NaBiF6 in R-3 / r²SCAN / mean voltage with Li down to 1.5 V 3.78 V / capacity for Li down to 1.5 V 387 mAh/g / change of volume with Li down to 1.5 V 12 %
Ca1 Cs1 Sb1 in P4/nmm, #129 / r²SCAN+rVV10 / volume 42.6 Å³ per atom
O-form phosphoric anhydride / GGA-PBE / volume 13.7 Å³ per atom [experiment: volume 12.45 Å³/atom (diffraction)]
antipovite (Cu5O2(PO4)2) / r²SCAN / formation energy -1.45 eV per atom
α-VIr / GGA-PBE / shear modulus 117.2 GPa / Young's modulus 308 GPa
F5 Li2 Os1 in I422, #97 / r²SCAN / electronic permittivity by r2SCAN 2.21
Cs2CuSbCl6 in Fm-3m / r²SCAN+rVV10 / density 4.02 g/cm³ / energy above competing phases 17 meV/atom / cohesive energy 3.20 eV/atom
manganese gallium nitride in Pm-3m, #221 / r²SCAN / shear modulus 67 GPa / Young's modulus 165 GPa